DFT results

crystal, symmetry, case, functional, remark, result, lab value
ZrPd2Au, "I4/mmm, #139", "(100) face, t_film = 4.0 Å", SCAN+rVV10, doubtful: it includes the strain energy of another functional's geometry, surface formation energy 2.20 J/m2, -
Mg4In2N, I41/amd, "neutral Mg vacancy (11-fold site), 28-atom cell", r2SCAN, -, average DOS within approximately ±0.4 eV of the Fermi level 0.247 states/eV per atom, -
BaPbO3, Imma, "neutral Cu interstitial, 30-atom cell", HSE06, -, computed widest band gap in the vicinity of the Fermi level 0.674 eV; computed energy of the lowest unoccupied state relative to the highest occupied state 0.000 eV, -
MoSSe, -, "P substituting for S in a sheet, on 1 of 12 sublattice sites", r2SCAN, -, ΔE_sub 1.89 eV, -
La3In2Ga2, "C2/m, #12", "(010) face, t_film = 8.3 Å", r2SCAN, -, surface formation energy 0.97 J/m2, -
CaCu2S2, "P-3m1, #164", "(11-20) face, t_film = 15.4 Å", HSE06, -, computed band gap 2.28 eV, -
ScCuSeS, Cm, -, MACE-MPA-0 (machine-learned potential), -, mean atomic volume 19.7 Å3/atom, -
Ba3RuO5, "Immm, #71", -, PBEsol, -, average DOS within approximately ±0.4 eV of the Fermi level 0.394 states/eV per atom; spin polarization near EF -15.63 %; maximum spin magnetic moment on a single atom 0.511 μ_B, -
tin dibromide, "P63/m, #176", "neutral Sn-on-Br antisite (2-fold site), Sn-rich limit, 36-atom supercell", SevenNet-0 (machine-learned potential), doubtful: it includes the strain energy of another functional's geometry, ΔEf 0.61 eV, -
Ba2BO3Br, P-3m1, "Ge substituting for B, 1 in 6", TM, -, total spin magnetic moment of the cell 1 μ_B; maximum spin magnetic moment on a single atom 0.284 μ_B, -
Zr2Pd3NiAl2, P3m1, "(11-20) surface, 4.2 Å film", SOGGA, doubtful: it includes the strain energy of another functional's geometry, surface formation energy 2.00 J/m2, -
Zr5Cu2Al, "I4/mmm, #139", "(100) face, t_film = 4.3 Å", HSEsol, -, computed band gap 0.00 eV, -
Co2PtNi8, "C2/m, #12", -, SevenNet-l3i5 (machine-learned potential), -, bulk modulus B 228 GPa, -
Cu2CdGeTe4, I-42m, "Se substituting for Cd, 1 in 4", PBEsol, -, computed energy of the lowest unoccupied state relative to the highest occupied state 0.089 eV, -
Sc4Rh2PtGa, "R-3m, #166", "Al substituting for Ga, on 1 of 4 sublattice sites", r2SCAN, -, length of lattice vector a 4.613 angstrom; lattice parameter c 22.72 angstrom; average distance from the dopant site to its 8 nearest neighbors 2.870 angstrom; volume change per atom 0.240 %, -
PbSnSSe, Cm, "(010) surface, 6.3 Å film", r2SCAN, -, ionisation energy 4.48 eV, -
alpha-NiMoO4, C2/m, "W substituting for Mo (site 1 of 2), 1 in 4", r2SCAN, -, ΔE_sub -0.77 eV, -
YRh2B2C, I4/mmm, "(100) surface, 7.5 Å film", HSE06, -, computed band gap 0.00 eV, -
Zn2SSe, "P1, #1", "neutral Se-on-S antisite (site 2 of 3), 36-atom cell, chemical potentials of the pure elements", PET-OMat-S (machine-learned potential), -, ΔEf 0.18 eV, -
Ag6GaAl, P4/mmm, "neutral O interstitial, 32-atom cell", r²SCAN+D3(BJ)-ATM, -, average DOS within approximately ±0.4 eV of the Fermi level 0.262 states/eV per atom, -
Zr2Rh3Si, "R-3m, #166", "In substituting for Si, on 1 of 4 sublattice sites", r2SCAN, -, length of lattice vector a 5.350 angstrom; lattice parameter c 11.85 angstrom; average distance from the dopant site to its 6 nearest neighbors 2.647 angstrom; volume change per atom 2.766 %, -
LaYInGa, P4mm, "(110) surface, 7.8 Å film", r2SCAN, -, average DOS within approximately ±0.2 eV of the Fermi level 1.086 states/eV per atom, -
ZrTi2In5, "I4/mmm, #139", "(100) face, t_film = 6.4 Å", PET-OMat-S (machine-learned potential), -, surface formation energy 1.06 J/m2, -
Ti3Cu, Pm-3n, "neutral C interstitial, 32-atom cell, Ti-rich", MACE-MPA-0 (machine-learned potential), -, ΔEf 0.19 eV, -
Nb8Co, "I4/mmm, #139", "(100) face, t_film = 4.8 Å", r2SCAN, "doubtful: the cells may be in different spin or electronic states, so their differences needn't come from the stated change", surface formation energy 2.49 J/m2, -
rock-salt baria, "Fm-3m, #225", -, MVS, -, electron band mass 0.51 m_e, "BaO (phase not stated): electron mass = 0.59 m_e (600 K, Hall mobility)"
In2BiSb3, "P-6m2, #187", -, r²SCAN+rVV10, -, average DOS within approximately ±0.4 eV of the Fermi level 0.499 states/eV per atom, -
Zr3MnAl3Si2, "P-62m, #189", "(10-10) face, t_film = 17.0 Å", HSE06, -, computed band gap 0.00 eV, -
ZrNb2VN4, Pmm2, "Sb substituting for Nb (site 1 of 2), 25% Sb", HSE06, -, average DOS within approximately ±0.4 eV of the Fermi level 0.249 states/eV per atom, -
SrCu2O2, I41/amd, "Fe substituting for Cu, 1 in 12", r²SCAN+rVV10, doubtful: it includes the strain energy of another functional's geometry, ΔE_sub 0.31 eV, -
Cd2SnO4, Pbam, -, HSE06, -, mean atomic volume 12.7 Å3/atom, volume = 12.51 Å³/atom (diffraction)
Hg7SeTe6, "Cm, #8", "neutral Hg-on-Te antisite (site 4 of 6), 42-atom cell, chemical potentials of the pure elements", r²SCAN+D4, doubtful: it includes the strain energy of another functional's geometry, ΔEf 1.74 eV, -